With HSE12, we obtain for a tellurium-for-selenium substitution (site 6 of 6) in SnPSe$_3$ [Pc] (4.17% Te doping) (remark: doubtful: the cells may differ in a second way, such as a distortion that only some of them made, so their differences needn't come from the stated change) a theoretical largest gap near E$_F$ of 2.073 eV and a theoretical E$_{LUMO}$ − E$_{HOMO}$ of 2.073 eV. In experiments on undoped SnPSe3 (Pc), the band gap is 2.0 eV (77 K). With HSE06, we obtain for a (010) slab of barium silicide (BaSi$_2$) [C2/m] (8.3 Å thick film) (remark: doubtful: it includes the strain energy of another functional's geometry) a surface energy σ of 0.60 J/m². With HSE06, we obtain for Sc substituting for Ta in NiTa2O6 [P42/mnm] (1 in 8) a theoretical E$_{LUMO}$ − E$_{HOMO}$ of 1.506 eV, a total spin magnetic moment of the cell of 6 μ_B and a largest on-site spin moment of 1.746 μ_B. Calculations on Pb$_6$STe$_5$ [P$\bar{1}$] with HISS yield a theoretical largest gap near E$_F$ of 1.243 eV and a theoretical E$_{LUMO}$ − E$_{HOMO}$ of 1.243 eV. Calculations on a silver-for-zinc substitution (site 3 of 3) in Cd$_3$Zn$_3$S$_4$Te$_2$ [P3m1] (1 out of 12) with PBEsol (remark: doubtful: the moment doesn't fit the electron count, so bands are partly filled on this k-mesh) yield a total spin magnetic moment of the cell of 0.545 μ_B and a largest on-site spin moment of 0.083 μ_B. Calculations on a neutral native silver interstitial in AgCuIn$_4$ intermetallic [Fmmm] (supercell of 24 atoms) with GAM (remark: doubtful) yield a near-Fermi-level density of states (DOS, window half-width ≈ 0.4 eV) of 0.302 states/eV per atom. With HSE06, we obtain for KSn$_2$Se$_2$S$_2$ [P1] an average distance between each S atom and its closest neighbour of 2.391 Å. With r2SCAN+D3(BJ)-ATM, we obtain for Ge substituting for Ga in Ga2TaSbO8 [Cmmm] (1 in 8) (remark: doubtful: the moment doesn't fit the electron count, so bands are partly filled on this k-mesh) a total spin magnetic moment of the cell of 0.554 μ_B and a largest on-site spin moment of 0.077 μ_B.